Relaxed structures from a DFT study of interstitial Ag in CdTe (F-43m)

They can include metastable forms and reference structures, such as a clean host or a free molecule. Learned potentials proposed many of the starting structures, and made any amorphous part.

A periodic cell (AgCd27Te27, charge +1), relaxed in r2SCAN+rVV10 with forces of up to 0.13 eV/Å left:
55
Lattice="9.7754 0 -9.7754 0 9.7754 -9.7754 9.7754 9.7754 0" pbc="T T T"
Te 11.429 11.387 -17.925
Te 14.663 14.641 -17.932
Te 17.908 17.877 -17.935
Te 11.401 8.12 -14.665
Te 14.663 11.392 -14.678
Te 11.36 14.612 -14.715
Te 17.915 14.646 -14.681
Te 14.679 17.93 -14.689
Te 8.141 11.381 -14.632
Cd 6.568 6.517 -13.038
Cd 9.797 9.751 -13.029
Cd 13.033 12.99 -13.041
Ag 13.017 16.233 -13.049
Te 17.91 11.389 -11.452
Te 11.399 4.871 -11.417
Te 8.143 8.145 -11.401
Te 14.653 8.125 -11.415
Te 4.87 11.378 -11.408
Te 11.398 11.392 -11.408
Te 8.132 14.63 -11.413
Te 14.695 14.622 -11.378
Te 11.353 17.929 -11.404
Cd 9.795 6.524 -9.806
Cd 6.507 9.777 -9.777
Cd 13.023 9.753 -9.801
Cd 9.759 13.017 -9.782
Cd 13.007 16.288 -9.753
Cd 9.692 0.074 -9.71
Cd 6.591 3.177 -9.702
Te 8.14 4.916 -8.158
Te 4.87 8.139 -8.164
Te 11.393 8.14 -8.155
Te 8.127 11.394 -8.158
Te 14.621 11.388 -8.155
Te 11.38 14.641 -8.163
Cd 6.582 0.07 -6.594
Cd 9.682 3.174 -6.603
Cd 13.034 6.516 -6.572
Cd 3.244 3.283 -6.514
Cd 0.006 6.51 -6.516
Cd 6.478 6.528 -6.518
Cd 3.258 9.752 -6.499
Cd 9.757 9.78 -6.541
Cd 6.515 13.03 -6.525
Te 4.88 4.874 -4.893
Te 8.131 8.141 -4.916
Te 11.383 11.395 -4.918
Cd 6.48 3.252 -3.253
Cd 3.255 6.507 -3.262
Cd 9.706 6.502 -3.28
Cd 6.492 9.75 -3.275
Cd 13.006 9.81 -3.279
Cd 9.785 13.046 -3.282
Cd 3.26 3.27 -0.021
Cd 6.499 6.499 -0.028

A periodic cell (AgCd27Te27, charge -1), relaxed in r2SCAN+rVV10:
55
Lattice="9.7754 0 -9.7754 0 9.7754 -9.7754 9.7754 9.7754 0" pbc="T T T"
Te 14.697 14.654 -18.025
Te 11.411 11.405 -17.917
Te 17.929 17.922 -17.93
Cd 13.039 16.264 -16.305
Te 11.406 8.152 -14.654
Te 8.142 11.397 -14.66
Te 14.66 11.359 -14.653
Te 18.008 14.657 -14.694
Te 14.658 17.97 -14.678
Ag 14.65 14.626 -14.648
Te 11.322 14.654 -14.633
Cd 13.03 6.528 -13.028
Cd 9.759 9.773 -13.045
Cd 12.985 13.014 -12.975
Cd 16.286 16.278 -13.041
Te 11.4 4.891 -11.401
Te 8.131 8.121 -11.42
Te 14.653 8.152 -11.408
Te 4.894 11.392 -11.412
Te 11.376 11.366 -11.376
Te 17.918 11.404 -11.41
Te 8.145 14.649 -11.416
Te 11.399 17.923 -11.401
Te 14.632 14.656 -11.313
Cd 9.779 0.02 -9.776
Cd 6.521 3.257 -9.759
Cd 9.775 6.524 -9.779
Cd 6.513 9.775 -9.789
Cd 13.047 9.771 -9.755
Cd 9.773 13.066 -9.769
Cd 3.241 6.544 -9.735
Te 8.153 4.893 -8.153
Te 8.164 11.374 -8.161
Te 11.413 8.12 -8.137
Te 4.9 8.154 -8.144
Te 14.658 11.401 -8.145
Te 11.411 14.651 -8.138
Cd 6.552 13.024 -6.553
Cd 6.523 0.019 -6.526
Cd 3.266 3.262 -6.51
Cd 9.762 3.258 -6.516
Cd 0.037 6.541 -6.532
Cd 6.524 6.527 -6.521
Cd 3.264 9.775 -6.511
Cd 9.796 9.774 -6.506
Te 4.889 4.891 -4.887
Te 8.146 8.151 -4.9
Te 11.411 11.398 -4.893
Cd 3.256 0.013 -3.26
Cd 0.018 3.257 -3.26
Cd 6.513 3.26 -3.261
Cd 6.519 9.769 -3.26
Cd 9.743 6.543 -3.246
Cd 3.258 3.252 -0.021
Cd 6.541 6.543 -0.043

A periodic cell (AgCd27Te27, atomic moments summing to 0.6 μB), relaxed in r2SCAN+rVV10 with forces of up to 0.12 eV/Å left:
55
Lattice="9.7754 0 -9.7754 0 9.7754 -9.7754 9.7754 9.7754 0" pbc="T T T"
Te 14.681 14.652 -17.963
Te 11.406 11.402 -17.923
Te 17.927 17.92 -17.931
Cd 13.033 9.785 -16.293
Te 11.409 8.149 -14.66
Te 8.136 11.399 -14.667
Te 14.66 11.41 -14.658
Te 17.951 14.659 -14.68
Te 14.659 17.918 -14.674
Ag 14.65 14.627 -14.647
Te 11.381 14.653 -14.647
Cd 9.761 9.776 -13.057
Cd 6.541 6.535 -13.011
Cd 13.034 6.523 -13.032
Cd 16.296 9.782 -13.032
Cd 12.965 12.991 -12.955
Te 11.404 4.884 -11.408
Te 8.152 8.138 -11.4
Te 14.659 8.149 -11.412
Te 4.89 11.392 -11.413
Te 11.37 11.36 -11.37
Te 17.92 11.402 -11.408
Te 8.144 14.657 -11.417
Te 14.646 14.657 -11.374
Te 11.401 17.921 -11.401
Cd 9.777 0.015 -9.777
Cd 6.524 3.252 -9.768
Cd 3.244 6.544 -9.75
Cd 9.775 6.504 -9.778
Cd 6.504 9.775 -9.783
Cd 13.059 9.773 -9.758
Cd 9.774 13.074 -9.771
Te 11.396 8.136 -8.157
Te 8.172 11.371 -8.169
Te 8.146 4.884 -8.146
Te 4.892 8.15 -8.14
Te 14.664 11.401 -8.139
Te 11.412 14.657 -8.138
Cd 13.011 6.523 -6.558
Cd 6.576 13.003 -6.573
Cd 6.527 0.003 -6.529
Cd 3.267 3.265 -6.508
Cd 9.77 3.254 -6.521
Cd 0.022 6.543 -6.533
Cd 6.52 6.523 -6.517
Cd 9.793 9.777 -6.496
Te 4.889 4.89 -4.887
Te 8.142 8.15 -4.894
Te 11.414 11.4 -4.887
Cd 3.253 0.001 -3.253
Cd 0.007 3.253 -3.256
Cd 6.512 3.263 -3.261
Cd 9.759 6.545 -3.248
Cd 3.253 3.249 -0.014
Cd 6.537 6.542 -0.028

A periodic cell (AgCd27Te27, charge +1), relaxed in r2SCAN+rVV10 with forces of up to 0.15 eV/Å left:
55
Lattice="9.7754 0 -9.7754 0 9.7754 -9.7754 9.7754 9.7754 0" pbc="T T T"
Te 11.397 11.394 -17.968
Te 14.639 14.643 -17.978
Te 17.933 17.884 -18.016
Cd 16.235 13.034 -16.324
Cd 16.38 19.442 -16.275
Te 11.437 8.102 -14.732
Te 8.137 11.419 -14.725
Te 14.624 11.409 -14.678
Te 17.943 14.616 -14.744
Te 11.388 14.667 -14.694
Te 14.623 17.892 -14.729
Cd 6.626 6.592 -13.2
Cd 9.695 9.667 -13.198
Cd 13.01 13.065 -13.067
Te 4.875 11.394 -11.462
Te 11.296 11.361 -11.489
Te 8.118 14.674 -11.464
Te 14.717 14.71 -11.475
Te 11.398 17.915 -11.463
Te 11.388 4.867 -11.442
Te 8.139 8.136 -11.43
Te 14.633 8.16 -11.445
Te 17.905 11.389 -11.448
Ag 13.117 12.904 -9.954
Cd 6.556 3.261 -9.802
Cd 9.775 6.504 -9.816
Cd 3.277 6.576 -9.83
Cd 6.499 9.804 -9.824
Cd 12.986 9.753 -9.813
Cd 9.68 13.039 -9.816
Te 8.143 4.891 -8.172
Te 11.373 8.138 -8.179
Te 4.898 8.155 -8.184
Te 8.109 11.399 -8.168
Te 11.429 14.622 -8.223
Te 14.686 11.355 -8.141
Cd 9.796 3.274 -6.572
Cd 6.522 6.54 -6.552
Cd 13.005 6.489 -6.59
Cd 3.262 9.795 -6.574
Cd 9.751 9.785 -6.558
Cd 9.761 16.312 -6.564
Cd 3.268 3.248 -6.491
Te 4.894 4.897 -4.927
Te 8.129 8.159 -4.921
Te 11.385 11.383 -4.928
Cd 6.497 3.261 -3.299
Cd 3.256 6.492 -3.267
Cd 9.754 6.538 -3.304
Cd 6.494 9.788 -3.301
Cd 13.028 9.782 -3.307
Cd 9.773 13.02 -3.285
Cd 3.245 3.244 -0.052
Cd 6.468 6.513 -0.057
Cd 9.791 9.789 -0.06

A periodic cell (AgCd27Te27, charge +1), relaxed in r2SCAN+rVV10 with forces of up to 0.13 eV/Å left:
55
Lattice="9.7754 0 -9.7754 0 9.7754 -9.7754 9.7754 9.7754 0" pbc="T T T"
Cd 13.061 13.044 -19.49
Cd 16.315 16.298 -19.489
Te 11.397 11.437 -17.878
Te 14.681 14.667 -17.878
Te 17.929 17.934 -17.872
Cd 9.782 6.526 -16.258
Cd 13.049 9.829 -16.267
Cd 16.312 13.054 -16.254
Cd 13.079 16.312 -16.258
Cd 6.508 9.718 -16.216
Cd 9.867 13.124 -16.232
Te 11.477 8.106 -14.664
Te 14.677 11.427 -14.634
Te 11.429 14.727 -14.595
Te 17.936 14.669 -14.634
Te 14.647 17.934 -14.585
Te 8.217 11.377 -14.54
Cd 9.775 3.276 -13.006
Cd 6.551 6.531 -13.017
Cd 3.238 9.81 -12.966
Cd 16.31 9.821 -13.012
Cd 13.071 13.071 -13.019
Cd 9.767 16.333 -12.969
Cd 9.936 9.676 -12.949
Cd 6.537 13.038 -12.94
Te 11.48 4.856 -11.425
Te 14.723 8.105 -11.418
Te 8.156 8.159 -11.382
Te 4.893 11.4 -11.352
Te 11.434 11.443 -11.38
Te 17.919 11.434 -11.367
Te 8.165 14.671 -11.353
Te 14.636 14.733 -11.386
Te 11.38 17.961 -11.346
Cd 9.946 6.605 -9.892
Cd 12.996 9.668 -9.879
Cd 16.265 13.108 -9.834
Cd 9.759 0.049 -9.718
Cd 3.232 6.572 -9.725
Cd 6.535 9.8 -9.728
Cd 9.776 13.043 -9.725
Te 8.192 5.006 -8.172
Te 14.583 11.365 -8.163
Te 4.881 8.18 -8.123
Te 11.43 8.152 -8.098
Te 8.155 11.411 -8.108
Te 11.403 14.673 -8.122
Ag 7.057 2.756 -7.014
Cd 6.526 6.602 -6.492
Cd 9.777 9.803 -6.483
Cd 12.988 13.039 -6.49
Te 4.967 4.826 -4.921
Te 8.165 8.172 -4.847
Te 11.401 11.403 -4.849
Cd 3.35 6.476 -3.287

A periodic cell (AgCd27Te27, atomic moments summing to 0.6 μB), relaxed in r2SCAN+rVV10:
55
Lattice="9.7754 0 -9.7754 0 9.7754 -9.7754 9.7754 9.7754 0" pbc="T T T"
Te 14.658 14.631 -17.953
Te 17.925 17.918 -17.952
Te 11.42 11.379 -17.948
Cd 9.79 6.552 -16.309
Cd 9.82 12.969 -16.262
Te 11.427 8.149 -14.674
Te 8.137 11.366 -14.672
Te 14.683 11.432 -14.687
Te 17.935 14.67 -14.697
Te 14.635 17.892 -14.715
Te 11.483 14.545 -14.582
Cd 16.304 16.318 -13.087
Cd 9.817 9.794 -13.04
Cd 16.232 9.928 -12.906
Cd 13.183 12.998 -12.906
Te 11.421 4.859 -11.451
Te 11.387 17.899 -11.451
Te 8.157 8.146 -11.443
Te 14.68 8.144 -11.412
Te 4.872 11.36 -11.449
Te 11.405 11.433 -11.403
Te 17.961 11.487 -11.357
Te 8.118 14.629 -11.415
Te 14.734 14.727 -11.354
Cd 9.83 6.548 -9.85
Cd 13.183 9.919 -9.855
Cd 3.242 6.556 -9.78
Cd 6.525 9.775 -9.807
Cd 9.765 13.049 -9.766
Cd 6.596 3.359 -9.704
Te 11.527 8.208 -8.304
Te 4.894 8.153 -8.158
Te 8.149 11.371 -8.164
Te 11.402 14.675 -8.162
Te 8.239 4.967 -8.067
Te 14.721 11.48 -8.123
Cd 13.016 6.484 -6.566
Cd 9.758 9.7 -6.575
Cd 6.476 6.568 -6.466
Cd 3.281 9.794 -6.513
Cd 16.285 9.759 -6.545
Cd 6.545 13.047 -6.549
Cd 12.998 13.045 -6.518
Ag 10.033 6.786 -6.268
Te 11.37 11.353 -4.951
Te 4.872 4.868 -4.894
Te 8.029 8.223 -4.778
Cd 6.505 3.24 -3.282
Cd 3.277 6.537 -3.262
Cd 9.736 6.486 -3.261
Cd 13.011 9.763 -3.315
Cd 9.791 13.033 -3.318
Cd 3.268 3.241 -0.039
Cd 6.511 6.518 -0.008
Cd 9.784 9.771 -0.032

A periodic cell (AgCd27Te27, atomic moments summing to 0.6 μB), relaxed in r2SCAN+rVV10 with forces of up to 0.12 eV/Å left:
55
Lattice="9.7754 0 -9.7754 0 9.7754 -9.7754 9.7754 9.7754 0" pbc="T T T"
Te 17.949 17.895 -17.97
Te 11.409 11.405 -17.941
Te 14.663 14.663 -17.942
Cd 6.578 9.731 -16.305
Cd 9.789 13.015 -16.304
Cd 13.07 16.279 -16.282
Te 14.659 11.429 -14.766
Te 11.433 8.128 -14.698
Te 8.152 11.399 -14.681
Te 17.951 14.646 -14.704
Te 11.349 14.704 -14.678
Te 14.68 17.916 -14.68
Cd 13.006 13.082 -13.162
Cd 6.572 6.533 -13.089
Cd 9.778 9.743 -13.09
Cd 16.18 9.924 -12.925
Te 11.411 4.889 -11.412
Te 8.156 8.142 -11.421
Te 14.622 8.115 -11.378
Te 4.895 11.404 -11.419
Te 11.377 11.368 -11.422
Te 18.005 11.434 -11.399
Te 8.152 14.653 -11.429
Te 14.699 14.684 -11.444
Te 11.43 17.91 -11.432
Ag 14.316 11.709 -11.043
Cd 9.762 6.507 -9.808
Cd 0.042 9.764 -9.8
Cd 6.527 9.786 -9.796
Cd 9.787 13.05 -9.798
Cd 13.05 16.29 -9.802
Cd 6.641 3.322 -9.733
Cd 12.919 9.631 -9.667
Te 4.905 8.129 -8.182
Te 8.167 11.396 -8.184
Te 11.427 14.65 -8.177
Te 8.157 4.935 -8.082
Te 11.306 8.082 -8.051
Te 14.674 11.361 -8.119
Cd 3.272 9.764 -6.571
Cd 6.551 13.051 -6.58
Cd 3.269 3.265 -6.535
Cd 6.507 6.587 -6.465
Cd 9.706 9.81 -6.452
Cd 9.8 16.294 -6.548
Te 4.894 4.878 -4.905
Te 11.432 11.394 -4.908
Te 8.051 8.234 -4.795
Cd 3.28 0.009 -3.273
Cd 0.049 3.273 -3.295
Cd 6.519 3.265 -3.273
Cd 3.269 6.507 -3.275
Cd 9.728 6.581 -3.256
Cd 3.264 3.267 -0.015
Cd 6.521 6.506 -0.029

A periodic cell (AgCd27Te27, charge +1), relaxed in r2SCAN+rVV10:
55
Lattice="9.7754 0 -9.7754 0 9.7754 -9.7754 9.7754 9.7754 0" pbc="T T T"
Te 11.45 11.333 -17.961
Te 17.979 17.853 -17.982
Te 14.634 14.658 -17.908
Cd 13.04 9.749 -16.255
Cd 16.252 13.029 -16.289
Te 11.4 8.105 -14.66
Te 11.326 14.604 -14.715
Te 17.877 14.643 -14.66
Te 14.746 18.011 -14.729
Te 8.173 11.388 -14.632
Te 14.64 11.4 -14.641
Ag 13.349 16.021 -13.302
Cd 6.541 6.508 -12.996
Cd 9.795 9.733 -13.022
Cd 16.258 9.755 -13.031
Cd 12.996 12.981 -13.001
Te 11.472 17.841 -11.469
Te 11.381 4.857 -11.421
Te 8.131 8.141 -11.386
Te 14.644 8.109 -11.412
Te 17.97 11.322 -11.439
Te 4.878 11.398 -11.399
Te 11.372 11.377 -11.378
Te 8.121 14.632 -11.399
Te 14.71 14.56 -11.29
Cd 13.026 3.278 -9.788
Cd 9.788 6.513 -9.798
Cd 16.261 6.498 -9.78
Cd 13.026 9.746 -9.792
Cd 6.488 9.774 -9.768
Cd 9.738 13.02 -9.76
Cd 9.841 19.497 -9.819
Cd 6.673 3.111 -9.692
Cd 3.259 6.484 -9.69
Te 11.372 8.148 -8.151
Te 14.649 11.367 -8.155
Te 8.159 4.889 -8.139
Te 4.888 8.126 -8.126
Te 8.102 11.395 -8.14
Te 11.377 14.615 -8.131
Cd 6.704 0.087 -6.67
Cd 9.733 3.13 -6.637
Cd 13.029 6.566 -6.553
Cd 6.501 6.5 -6.494
Cd 9.733 9.78 -6.528
Cd 13.032 13.02 -6.513
Cd 9.77 16.26 -6.489
Te 4.877 4.854 -4.893
Te 8.122 8.136 -4.893
Te 11.377 11.386 -4.914
Cd 3.273 0.06 -3.296
Cd 6.499 3.254 -3.26
Cd 3.25 6.487 -3.26
Cd 9.701 6.496 -3.267
Cd 9.761 13.032 -3.286

A periodic cell (AgCd27Te27, charge +1), relaxed in r2SCAN+rVV10:
55
Lattice="9.7754 0 -9.7754 0 9.7754 -9.7754 9.7754 9.7754 0" pbc="T T T"
Te 11.452 11.454 -17.983
Te 14.701 14.706 -17.989
Te 17.941 17.978 -17.946
Cd 9.791 6.587 -16.318
Cd 13.043 9.824 -16.33
Cd 16.306 13.108 -16.329
Te 11.416 8.203 -14.7
Te 8.183 11.485 -14.704
Te 14.63 11.492 -14.709
Te 11.483 14.701 -14.672
Te 17.941 14.701 -14.709
Te 14.698 17.989 -14.699
Cd 6.548 6.57 -13.102
Cd 9.781 9.836 -13.085
Cd 16.119 10.008 -12.88
Cd 13.079 13.044 -12.937
Te 11.429 4.895 -11.472
Te 8.154 8.192 -11.463
Te 4.906 11.431 -11.46
Te 14.627 8.158 -11.403
Te 11.366 11.443 -11.403
Te 17.948 11.483 -11.387
Te 8.155 14.688 -11.442
Te 14.673 14.764 -11.422
Te 11.415 17.965 -11.437
Cd 9.802 6.558 -9.9
Cd 9.802 0.046 -9.792
Cd 3.23 6.572 -9.77
Cd 6.514 9.801 -9.831
Cd 13.068 9.884 -9.815
Cd 9.738 13.077 -9.759
Cd 16.215 13.065 -9.821
Te 8.149 4.93 -8.201
Te 4.892 8.184 -8.178
Te 11.401 8.181 -8.185
Te 8.111 11.411 -8.171
Te 11.384 14.696 -8.17
Te 14.656 11.454 -8.133
Cd 9.841 3.283 -6.569
Cd 13.14 6.586 -6.572
Cd 6.566 0.078 -6.539
Cd 6.461 6.57 -6.517
Cd 9.709 9.81 -6.522
Cd 12.982 13.08 -6.528
Ag 9.667 6.608 -6.365
Te 4.873 4.9 -4.918
Te 11.382 11.396 -4.925
Te 8.011 8.27 -4.797
Cd 3.267 0.047 -3.294
Cd 6.524 3.307 -3.294
Cd 3.25 6.565 -3.318
Cd 9.782 13.07 -3.318
Cd 9.764 6.585 -3.248
Cd 3.308 3.315 -0.063
Cd 6.574 6.587 -0.035

A periodic cell (AgCd27Te27, atomic moments summing to 0.6 μB), relaxed in r2SCAN+rVV10:
55
Lattice="9.7754 0 -9.7754 0 9.7754 -9.7754 9.7754 9.7754 0" pbc="T T T"
Te 17.952 17.838 -17.959
Te 11.4 11.366 -17.932
Te 14.652 14.622 -17.935
Cd 6.619 9.657 -16.263
Cd 9.783 12.99 -16.308
Cd 13.053 16.251 -16.292
Te 11.432 8.066 -14.71
Te 8.157 11.376 -14.668
Te 14.637 11.39 -14.682
Te 17.961 14.579 -14.709
Te 11.335 14.681 -14.684
Te 14.666 17.876 -14.675
Cd 9.756 9.656 -13.126
Cd 12.967 13.069 -13.142
Cd 16.393 16.288 -13.136
Cd 16.233 9.815 -12.982
Cd 6.507 13.005 -13.046
Cd 13.045 19.51 -13.039
Te 14.7 14.717 -11.452
Te 11.402 4.845 -11.41
Te 8.149 8.106 -11.411
Te 14.637 8.105 -11.39
Te 11.305 11.317 -11.424
Te 4.881 11.369 -11.424
Te 17.93 11.384 -11.387
Te 8.131 14.626 -11.428
Te 11.404 17.888 -11.419
Ag 13.935 12.072 -10.678
Cd 9.78 6.486 -9.802
Cd 6.5 9.746 -9.802
Cd 3.255 13.001 -9.784
Cd 9.732 13.01 -9.784
Cd 6.503 16.251 -9.796
Cd 13.021 16.277 -9.785
Cd 9.784 19.519 -9.788
Cd 6.63 3.306 -9.722
Cd 12.974 9.615 -9.675
Te 4.879 8.115 -8.167
Te 8.121 11.358 -8.169
Te 11.433 14.576 -8.187
Te 8.166 4.917 -8.086
Te 11.331 8.074 -8.074
Te 14.7 11.331 -8.039
Cd 9.811 16.217 -6.561
Cd 3.249 3.231 -6.48
Cd 6.488 6.549 -6.486
Cd 3.265 9.753 -6.535
Cd 9.723 9.789 -6.487
Cd 6.504 12.997 -6.542
Te 4.89 4.858 -4.892
Te 11.409 11.349 -4.882
Te 8.087 8.171 -4.848
Cd 3.263 6.477 -3.253
Cd 9.792 12.985 -3.256
Cd 9.724 6.543 -3.248

A periodic cell (AgCd27Te27, atomic moments summing to 0.6 μB), relaxed in r2SCAN+rVV10:
55
Lattice="9.7754 0 -9.7754 0 9.7754 -9.7754 9.7754 9.7754 0" pbc="T T T"
Te 11.436 11.395 -17.962
Te 14.675 14.63 -17.952
Te 17.92 17.921 -17.942
Cd 13.031 9.787 -16.295
Cd 19.544 16.305 -16.306
Te 8.159 11.433 -14.76
Te 11.393 8.149 -14.683
Te 14.649 11.403 -14.658
Te 17.912 14.66 -14.686
Te 14.65 17.922 -14.744
Te 11.374 14.668 -14.576
Cd 9.77 9.83 -13.102
Cd 16.253 16.295 -13.1
Cd 13.037 6.573 -13.033
Cd 16.284 9.797 -13.021
Cd 13.032 13.029 -13.008
Cd 19.519 13.032 -13.043
Te 4.954 11.336 -11.554
Te 8.11 8.173 -11.507
Te 11.413 4.875 -11.449
Te 14.654 8.165 -11.387
Te 11.374 11.397 -11.416
Te 17.907 11.414 -11.392
Te 8.118 14.652 -11.405
Te 14.652 14.689 -11.427
Te 11.406 17.944 -11.421
Cd 3.391 12.915 -9.917
Cd 9.777 0.013 -9.782
Cd 3.254 6.548 -9.791
Cd 16.289 6.527 -9.782
Cd 9.674 6.583 -9.848
Cd 6.524 9.779 -9.803
Cd 13.006 9.804 -9.773
Cd 9.769 13.047 -9.786
Cd 16.26 13.062 -9.79
Ag 11.517 4.915 -8.408
Te 8.06 4.935 -8.156
Te 4.877 8.174 -8.175
Te 11.348 8.179 -8.164
Te 8.124 11.405 -8.178
Te 14.627 11.434 -8.162
Te 11.392 14.681 -8.175
Cd 9.798 3.343 -6.566
Cd 16.283 9.807 -6.586
Cd 3.238 3.302 -6.528
Cd 12.979 6.512 -6.504
Cd 6.465 6.573 -6.502
Cd 9.725 9.806 -6.514
Cd 6.512 13.02 -6.517
Te 4.854 4.913 -4.895
Te 8.126 8.153 -4.875
Te 11.377 11.425 -4.92
Cd 6.556 3.308 -3.349
Cd 12.99 9.76 -3.346
Cd 9.738 6.546 -3.211

A periodic cell (AgCd27Te27, charge +1), relaxed in r2SCAN+rVV10:
55
Lattice="9.7754 0 -9.7754 0 9.7754 -9.7754 9.7754 9.7754 0" pbc="T T T"
Te 11.399 11.394 -17.93
Te 14.66 14.651 -17.919
Te 17.924 17.912 -17.93
Cd 9.784 6.539 -16.303
Cd 13.026 9.789 -16.3
Cd 16.308 19.547 -16.31
Te 11.412 8.141 -14.667
Te 8.133 11.4 -14.67
Te 14.659 11.436 -14.663
Te 11.418 14.652 -14.669
Te 17.91 14.658 -14.66
Te 14.664 17.885 -14.669
Ag 14.653 14.65 -14.645
Cd 9.772 9.781 -13.077
Cd 6.59 6.59 -12.963
Cd 16.302 9.789 -13.027
Cd 13.025 19.544 -13.024
Cd 12.946 12.969 -12.943
Te 11.411 4.877 -11.414
Te 14.666 8.141 -11.417
Te 8.184 8.175 -11.364
Te 4.885 11.397 -11.418
Te 11.363 11.355 -11.363
Te 17.927 11.396 -11.403
Te 8.143 14.661 -11.416
Te 14.665 14.655 -11.419
Te 11.403 17.914 -11.404
Cd 6.532 3.245 -9.768
Cd 3.249 6.539 -9.766
Cd 9.776 6.472 -9.775
Cd 6.476 9.783 -9.773
Cd 13.08 9.777 -9.771
Cd 9.774 13.084 -9.772
Te 11.367 8.169 -8.185
Te 8.18 11.363 -8.178
Te 8.137 4.878 -8.139
Te 4.884 8.14 -8.137
Te 14.666 11.402 -8.136
Te 11.412 14.661 -8.138
Cd 12.968 6.579 -6.595
Cd 6.597 12.98 -6.593
Cd 9.769 3.244 -6.531
Cd 3.266 3.271 -6.509
Cd 6.513 6.521 -6.51
Cd 9.782 9.78 -6.474
Te 4.889 4.885 -4.886
Te 8.138 8.141 -4.887
Te 11.418 11.4 -4.884
Cd 6.514 3.268 -3.261
Cd 3.263 6.521 -3.262
Cd 9.774 6.539 -3.252
Cd 0.009 3.246 -3.248
Cd 0.001 0.001 -0.002
Cd 3.246 3.241 -0.013
Cd 6.529 6.535 -0.013

A periodic cell (AgCd64Te64, charge +1), relaxed in r2SCAN+rVV10:
129
Lattice="-13.0339 0 13.0339 0 13.0339 13.0339 -13.0339 13.0339 0" pbc="T T T"
Cd -3.257 3.255 0.001
Cd -9.778 9.78 0.047
Cd -0.086 0.08 0.079
Cd -6.42 6.421 0.098
Cd -3.26 0.003 3.257
Cd -6.511 3.256 3.26
Cd -0.007 3.256 3.256
Cd -9.781 6.528 3.269
Cd -3.259 6.511 3.258
Cd -13.03 9.774 3.271
Cd -6.53 9.78 3.271
Cd -9.779 13.03 3.274
Te -4.888 4.886 4.889
Te -8.152 8.148 4.892
Te -11.406 11.402 4.894
Te -14.664 14.659 4.887
Cd -6.436 0.082 6.435
Cd -0.099 6.417 6.416
Cd -9.779 3.279 6.516
Cd -3.262 3.253 6.513
Cd -13.033 6.519 6.513
Cd -6.521 6.517 6.514
Cd -16.274 9.776 6.521
Cd -9.779 9.775 6.524
Cd -3.281 9.779 6.518
Cd -13.033 13.035 6.518
Cd -6.522 13.031 6.518
Cd -9.771 16.279 6.524
Te -8.151 4.894 8.146
Te -11.408 8.144 8.143
Te -4.897 8.146 8.144
Te -14.654 11.404 8.149
Te -8.148 11.402 8.144
Te -11.4 14.655 8.148
Te -17.915 14.67 8.169
Te -14.677 17.906 8.167
Cd -9.781 0.058 9.774
Cd -13.03 3.277 9.768
Cd -6.529 3.273 9.778
Cd -16.275 6.527 9.771
Cd -9.778 6.525 9.773
Cd -3.28 6.52 9.775
Cd -19.492 9.778 9.782
Cd -13.025 9.774 9.774
Cd -6.526 9.774 9.773
Cd -0.061 9.768 9.761
Cd -16.273 13.031 9.78
Cd -9.774 13.024 9.775
Cd -3.277 13.028 9.768
Cd -13.022 16.28 9.778
Cd -6.524 16.278 9.773
Cd -9.773 19.507 9.776
Te -11.405 4.894 11.4
Te -14.654 8.148 11.404
Te -8.147 8.143 11.403
Te -17.914 11.419 11.418
Te -11.403 11.401 11.404
Te -4.895 11.401 11.4
Te -21.177 14.668 11.415
Te -14.658 14.666 11.41
Te -8.146 14.654 11.402
Te -17.926 17.918 11.407
Te -11.409 17.921 11.415
Te -14.67 21.169 11.408
Cd -9.778 3.276 13.028
Cd -13.033 6.516 13.034
Cd -6.521 6.517 13.03
Cd -16.272 9.781 13.029
Cd -9.774 9.773 13.025
Cd -3.275 9.771 13.024
Cd -19.545 13.047 13.045
Cd -13.029 13.031 13.029
Cd -6.516 13.031 13.032
Cd -16.295 16.29 13.032
Cd -9.774 16.277 13.026
Cd -13.045 19.543 13.041
Te -14.664 4.886 14.66
Te -11.403 8.147 14.655
Te -17.909 8.171 14.676
Te -21.177 11.417 14.667
Te -14.657 11.411 14.664
Te -8.147 11.401 14.654
Te -24.424 14.671 14.669
Te -17.92 14.668 14.67
Te -11.408 14.663 14.658
Te -4.888 14.661 14.66
Te -21.177 17.921 14.661
Te -14.67 17.917 14.664
Te -8.167 17.909 14.678
Te -17.924 21.174 14.659
Te -11.415 21.175 14.663
Te -14.675 24.417 14.669
Cd -9.771 6.525 16.275
Cd -13.023 9.779 16.277
Cd -6.522 9.773 16.276
Cd -16.293 13.033 16.29
Cd -9.777 13.03 16.272
Cd -19.555 16.293 16.293
Cd -13.035 16.292 16.287
Cd -16.294 19.551 16.288
Te -14.676 8.169 17.907
Te -17.928 11.41 17.916
Te -11.411 11.417 17.917
Te -21.178 14.661 17.922
Te -14.67 14.67 17.913
Te -8.166 14.671 17.912
Te -24.417 17.907 17.905
Te -17.92 17.919 17.914
Te -11.411 17.923 17.914
Te -21.171 21.173 17.917
Te -14.665 21.175 17.917
Te -17.913 24.418 17.912
Cd -9.776 9.777 19.498
Cd -13.046 13.047 19.538
Cd -16.296 16.294 19.548
Cd -19.54 19.546 19.542
Te -24.486 21.133 21.127
Te -14.671 11.414 21.164
Te -17.926 14.664 21.172
Te -11.414 14.671 21.166
Te -21.171 17.922 21.172
Te -14.665 17.924 21.17
Te -17.916 21.177 21.172
Te -21.147 24.473 21.151
Ag -22.813 22.761 22.807
Te -14.671 14.671 24.412
Te -17.908 17.91 24.416
Te -21.13 21.139 24.487
Te -24.481 24.47 24.462
